r2SCAN+SOC predicts that ordered Ge₁.₅Si₁.₅C (Pmm2) has an E_form of 0.38 eV per atom.
HSE06 predicts that CuPtNiAl₃ (P4mm) (remark: doubtful: it includes the strain energy of another functional's geometry) has an E_form of -0.69 eV per atom.
GGA-PBEsol gives Pt5AlGa (P4/mmm) an E_form of -0.53 eV per atom.
LDA predicts that TiIrRhAl₆ (P4mm) (remark: doubtful: it includes the strain energy of another functional's geometry) has an E_form of -0.45 eV per atom.
GGA-PBEsol gives RuCu2 (P-3m1) an E_form of 0.21 eV per atom.
GGA-PBEsol predicts that Fr₂NaGaF₆ (Fm-3m) has an E_form of -2.78 eV per atom.
HSE06+D3(BJ) gives Nb₂ZnCl₆ (C2/m) an E_form of -1.28 eV per atom.
WC gives Pb₃ZnSe₄ (Amm2) an E_form of -0.51 eV per atom.
SCAN predicts that Ag₂ZnGeTe₄ (I-42m) (remark: doubtful: it includes the strain energy of another functional's geometry) has an E_form of -0.14 eV per atom.
SCAN+rVV10 predicts that Sn2MoSiO6 (R3) (remark: doubtful: it includes the strain energy of another functional's geometry) has an E_form of -1.99 eV per atom.
PET-OMAD-S (machine-learned potential) gives MgYAu₂Cd₂ (P-3m1) an E_form of -0.49 eV per atom.
PET-OMAD-S (machine-learned potential) predicts that Ag₂HgSiSe₄ (I-42m) has an E_form of -0.23 eV per atom.
PET-OMat-S (machine-learned potential) gives FeCo₄Pd (P2/m) an E_form of 0.04 eV per atom.
GGA-PBEsol predicts that ordered Mg₀.₅Cd₀.₅S (I4₁/amd) has an E_form of -1.00 eV per atom.
PET-OMat-S+D3(BJ) (machine-learned potential) gives ordered HfSe₁.₅S₀.₅ (P-3m1) an E_form of -1.43 eV per atom.
HSE06 predicts that V3Pd (Cmmm) (remark: doubtful: it includes the strain energy of another functional's geometry) has an E_form of -0.16 eV per atom.
GGA-PBEsol predicts that BaMgCu₂P₂ (P-3m1) has an E_form of -0.64 eV per atom.
LDA gives Hf₂Cr₃Pt (R-3m) (remark: doubtful: it includes the strain energy of another functional's geometry) an E_form of -0.33 eV per atom.
HSE06 predicts that TiPdSi (P-6m2) has an E_form of -0.84 eV per atom.
LDA predicts that RhCuAl₂ (P6₃mc) has an E_form of -0.56 eV per atom.
r2SCAN+D3(BJ) gives Li₂ScYSe₄ (P2/m) (remark: doubtful: it includes the strain energy of another functional's geometry) an E_form of -1.92 eV per atom.
PET-OMat-S (machine-learned potential) gives SrCaCo₄Ge₄ (Cmmm) an E_form of -0.44 eV per atom.
PET-OMAD-S (machine-learned potential) gives ordered HgS₀.₂₅Te₀.₇₅ (R3m) an E_form of -0.12 eV per atom.
GGA-PBEsol predicts that Sc₆TeSe₁₂ (R-3) has an E_form of -1.24 eV per atom.
LDA predicts that Cs₂ScCl₅ (P4/mmm) (remark: doubtful: it includes the strain energy of another functional's geometry) has an E_form of -2.31 eV per atom.
r2SCAN+D3(BJ)-ATM gives ordered GeS₀.₅Se₁.₅ (C2) an E_form of -0.34 eV per atom.
BEEF-vdW gives B₂Al₄N₅P (P3m1) an E_form of -0.69 eV per atom.
LDA gives AlIn₂Se₂P₂ (C2/m) an E_form of -0.22 eV per atom.
revTPSS gives Sc₂Se (P-3m1) an E_form of -1.08 eV per atom.
MACE-MPA-0 (machine-learned potential) gives Nb₆V (C2/m) an E_form of 0.02 eV per atom.
Experimentally, RbICl2 (Pnma) has a formation enthalpy of -491.3 kJ/mol (powder, reaction calorimetry with aqueous silver nitrate). LDA predicts that RbICl2 (R-3m) has an E_form of -1.37 eV per atom.
RPA@r2SCAN predicts that Ba₂AuP (R-3m) has an E_form of -1.02 eV per atom.